1. TiMnRu2 in P4/mmm: RPA@PBEsol (remark: doubtful: it includes the strain energy of another functional's geometry) energy of formation -0.44 eV per atom
2. Ta3W2Mo in P3m1: EAM (force field) (remark: without LO-TO splitting) top optical phonon 212 cm⁻¹
3. Mn2GaC in C2/m: DFT-PBEsol (remark: doubtful: it relaxed to a cell whose proportions differ from the given one's by over 8%) elastic constant C12 137.8 GPa, elastic constant C13 117.9 GPa, elastic constant C33 304.7 GPa, elastic constant C44 59.36 GPa, largest spin moment on one atom 1.656 μB, Poisson's ratio (Hill average) 0.323 [lab value: Mn2GaC (P63/mmc): ordered moment = 1.51 μB (film, 150 nm, for Mn, 300 K, neutron diffraction)]
4. Ba4TeO3 in Pm-3m: DFT-PBEsol mean electron mass 0.42 electron masses
5. NaCa3Zn2 in P4mm: DFT-PBEsol (remark: without LO-TO splitting) top optical phonon 174 cm⁻¹
6. Sr2Ca4P3At3 in C2/m: DFT-r2SCAN (remark: doubtful) mean electron mass 0.48 electron masses
7. Ba3Bi2O8 in R-3m: DFT (LDA) (remark: doubtful: it includes the strain energy of another functional's geometry) energy of formation -2.01 eV per atom
8. zinc-blende gallium antimonide, (111)-plane biaxial strain: +1.6%: LAK volume 31.5 Å³ per atom
9. AlIrZn2 in I-4m2: DFT-PBEsol density of states within about 0.2 eV of the Fermi level 0.306 states/eV per atom, mean Fermi velocity 5.990 10⁵ m/s, shear modulus (Hill average) 80.10 GPa, Young's modulus (Hill average) 208.0 GPa, elastic constant C11 241.4 GPa, elastic constant C12 156.5 GPa
10. Y2PdGa in Amm2: DFT (LDA) density of states within about 0.2 eV of the Fermi level 0.850 states/eV per atom, mean Fermi velocity 2.664 10⁵ m/s
11. V2Ni3 in I4/mmm: PET-OMat-S (machine-learned potential) lowest optical phonon at the zone centre (negative if imaginary) 125.0 cm⁻¹
12. ordered Hf1.5Ti0.5Pd in P4mm, ε_biax = -2.4% in the (001) plane, all other strains zero: HSE12s density of states within about 0.2 eV of the Fermi level 0.546 states/eV per atom, energy relative to the unstrained cell 22.76 meV/atom, mean in-plane stress, positive in tension -8.598 GPa
13. Hf2Nb2Cu in I4/mmm: DFT-HSE06 density of states within about 0.2 eV of the Fermi level 0.757 states/eV per atom
14. TiIn in P4/mmm: PET-OMAD-S (machine-learned potential) volume 18.4 Å³ per atom
15. Ni5Ag in P4/mmm: DFT-r2SCAN density of states within about 0.2 eV of the Fermi level 1.130 states/eV per atom, spin polarisation near the Fermi level -72.12 %, largest spin moment on one atom 0.799 μB
16. AgPdGa in P-6m2: DFT-r2SCAN density of states within about 0.2 eV of the Fermi level 0.317 states/eV per atom, mean Fermi velocity 9.707 10⁵ m/s, Drude plasma energy (mean over directions) 7.630 eV, Drude plasma energy (in the basal plane) 8.260 eV, Drude plasma energy (along c) 6.183 eV, resistivity times mean free path, ρλ (mean over directions) 9.334 10⁻¹⁶ Ω m²
17. α-PbO2-type stannic oxide in Pbcn: DFT-HSE06 calculated smallest direct gap 3.158 eV [lab value: SnO2 (Pbcn): band gap = 3.74 eV (film, optical transmission)]
18. CdBeZn2S4 in P3m1: PET-OMat-S (machine-learned potential) volume 20.1 Å³ per atom
19. Ba2MgO3 in Immm: rigid-ion Morse (force field) (remark: without LO-TO splitting) top optical phonon 461 cm⁻¹
20. Ca2Sn3Al in Cm, on the lattice of Ca2Ga3Al: DFT (LDA) calculated band gap 0.00 eV
21. TaMo4 in I4/m, +3.6% biaxial strain in the (001) plane: DFT-r2SCAN density of states within about 0.2 eV of the Fermi level 0.496 states/eV per atom, energy relative to the unstrained cell 61.99 meV/atom, mean in-plane stress, positive in tension 16.22 GPa
22. ordered Mg0.75Zn0.25O in C2/m: PET-OMAD-S (machine-learned potential) mean lattice thermal conductivity at 300 K 11.93 W/(m K), mean lattice thermal conductivity at 300 K with a single isotope of each element 12.36 W/(m K)
23. TiIrCoIn in F-43m: SevenNet-l3i5 (machine-learned potential) bulk modulus 171 GPa
24. γ-tungstic oxide, uniaxial [010] strain of +3%: DFT-r2SCAN volume 13.5 Å³ per atom [lab value: unstrained WO3 (P21/c): volume = 13.24 Å³/atom (diffraction)]
25. SnSiS4 in I-4: AM05 (remark: doubtful: it includes the strain energy of another functional's geometry) energy of formation -0.46 eV per atom
26. Mg4Zn4S5Se3 in R3m: DFT-PBEsol lowest optical phonon at the zone centre (negative if imaginary) 24.79 cm⁻¹, mean electronic relative permittivity 5.399, mean lattice thermal conductivity at 300 K 8.634 W/(m K), lattice thermal conductivity across the c axis at 300 K 10.54 W/(m K), lattice thermal conductivity along the c axis at 300 K 4.822 W/(m K), mean lattice thermal conductivity at 300 K with a single isotope of each element 9.036 W/(m K)
27. Ga2AlNP2 in I-4m2, uniaxial [001] strain of -3%: revPBE0 calculated band gap 2.50 eV
28. Sr4SnTe5 in I4/mmm: GW (G0W0@HSE06) calculated smallest direct gap 1.465 eV
29. hexagonal diamond silicon in P6_3/mmc, (10-10)-plane biaxial strain: -1.5%: DFT-r2SCAN energy relative to the unstrained cell 6.653 meV/atom, mean in-plane stress, positive in tension -3.610 GPa
30. Cd5ZnSeS3Te2 in Cm, (010)-plane biaxial strain: -2%: DFT-HSE06 calculated band gap 1.56 eV
31. alpha-AgGaO2 in R-3m, -2% biaxial strain in the (0001) plane: LAK volume 12.1 Å³ per atom [lab value: unstrained AgGaO2 (Pna21): volume = 13.59 Å³/atom (293 K, diffraction)]
32. YCuPdIn in F-43m: PET-OMat-S (machine-learned potential) lowest optical phonon at the zone centre (negative if imaginary) 62.22 cm⁻¹